DFT results

MgScNO (Pbcm), at 1.5 GPa | DFT-PBEsol | me* 0.61 mₑ
Mo3S2Se4 (Cm), +2.25% biaxial strain in the (001) plane | HSE06+D3(BJ) | calculated band-gap energy 1.39 eV
chalcopyrite CuAlS2 | PBEsol+D3(BJ) | calculated minimum direct energy gap 2.002 eV [lab value: band gap 3.5 eV (chalcopyrite)]
HfSb (Cmcm) | PET-OMat-S (machine-learned potential) | E − E(P63/mmc) -109.1 meV per atom
CS14 (R-3m), -1.5% biaxial strain in the (0001) plane | DFT (r2SCAN) | me* 0.68 mₑ
Cu3S2Se (R3m) | hybrid DFT (HSE06) | elastic stiffness constant C33 127.9 GPa | elastic stiffness constant C44 15.46 GPa | isotropic Poisson ratio (VRH) 0.440 | aggregate compressional wave velocity VP 4.244 km s⁻¹ | polycrystalline shear wave velocity 1.394 km s⁻¹ | ΘD (elastic) 179.2 K
InGa3PSb3 (Amm2), +1.5% biaxial strain in the (100) plane | PET-MAD-S 1.6 (machine-learned potential) | energy difference ΔE with respect to the unstrained lattice 4.205 meV per atom | mean in-plane stress (negative in compression) 1.563 GPa
tantalum arsenide TaAs (I4_1md), +1.8% shear strain between [110] and [001] | DFT (LDA) | calculated band-gap energy 0.00 eV
bismuthinite (Bi2S3) (Pnma), at 4 GPa | r2SCAN+D3(BJ) | volume per atom 23.0 Å³/atom [lab value: Bi2S3 (Pnma) at ambient pressure: volume 25.11 Å³/atom (diffraction)]
V-Sn compound V2Sn (Cmcm), on the lattice of V2Al | DFT-PBEsol (remark: doubtful: two programs disagree under PBEsol) | extinction coefficient k at 589 nm 3.360
NbMo3SSe7 (Pm) | r2SCAN+D3(BJ) | average nearest-neighbor distance at the 6-coordinate Nb site 2.546 Å
KBa2O6Cl (R-3m) | hybrid DFT (HSE06) | enthalpy of formation -1.23 eV atom⁻¹
Ti-Mo compound Ti3Mo4 (I4/mmm), at 2.5 GPa | optB88-vdW | electronic DOS in a window of about ±0.2 eV centered on the Fermi energy 1.085 states/eV per atom
Pt2Ni (P-3m1) | r2SCAN+rVV10 | enthalpy of formation -0.11 eV atom⁻¹
Mn-Pt-Au compound Mn5Pt4Au (P4/mmm), spins alternating (110) planes | DFT (r2SCAN) | total magnetic moment per atom 0.00 μB/atom
C8H10ClN3O (P-1), at 1 GPa | HSE06+D3(BJ) | calculated band-gap energy 3.68 eV
TaV5Rh2 (P-4m2) | DFT-PBEsol | volume per atom 13.8 Å³/atom
GeIBr (C2/m) | r2SCAN+rVV10 | volume per atom 32.9 Å³/atom
Ru-Ni-Cu compound Ru3Ni2Cu (P4mm), -2.25% biaxial strain in the (001) plane | PET-OMAD-S (machine-learned potential) | energy difference ΔE with respect to the unstrained lattice 12.23 meV per atom | mean in-plane stress (negative in compression) -7.563 GPa
copper zinc zirconium selenide Cu2ZnZrSe4 (I-42m) | vdW-DF-cx | wavenumber of the lowest-lying optical phonon at the Brillouin zone centre (negative if imaginary) 35.79 cm⁻¹
lead tin selenide PbSnSe2 (Amm2) | rVV10 | volume per atom 29.0 Å³/atom
GaAl3N4 (P-43m) | GLLB-SC | me* 0.30 mₑ
magnesium lead oxide Mg2PbO4 (C2/m) | TPSS | calculated band-gap energy 1.24 eV
tin telluride SnTe2 (P6_3mc) | r2SCAN+rVV10 | volume per atom 31.8 Å³/atom
tin hydride SnH4 (C2/c) | GW (G0W0 from r2SCAN) | calculated band-gap energy 7.59 eV
molybdenum germanide Mo5Ge3 (I4/mcm), -0.75% uniaxial strain along [110] | HSEsol | calculated band-gap energy 0.00 eV [lab value: unstrained Mo5Ge3 (I4/mcm): band gap 0 eV (metallic, no gap)]
Hf-Ni-Zn-Ga compound Hf2Ni4ZnGa (P-31m) | DFT (r2SCAN) | volume per atom 14.0 Å³/atom
PO2 (Im-3) | r2SCAN+D3(BJ) | directionally averaged hole effective mass (harmonic mean) 2.971 mₑ | median photon energy hν for optical transitions 8.455 eV
C7H8Cl2O4 (C2) | HSE06+D3 | volume per atom 11.3 Å³/atom [lab value: volume 11.42 Å³/atom (100 K, diffraction)]
yttrium molybdenum nitride YMoN3 (Ama2) | rSCAN (remark: doubtful) | me* 0.69 mₑ
Au4AgCuAl2 (R-3m) | MACE-MPA-0 (machine-learned potential) (remark: without LO-TO splitting) | top zone-centre optical mode 199 cm⁻¹
Fe-Ir-Cu compound FeIr6Cu (P4/mmm), -1.2% uniaxial strain along [110] | DFT-PBEsol | electronic DOS in a window of about ±0.2 eV centered on the Fermi energy 1.329 states/eV per atom | spin polarization near the Fermi level 18.82 % | maximum site-projected spin moment 2.342 μB | energy difference ΔE with respect to the unstrained lattice 2.764 meV per atom | uniaxial stress (tension positive) -5.318 GPa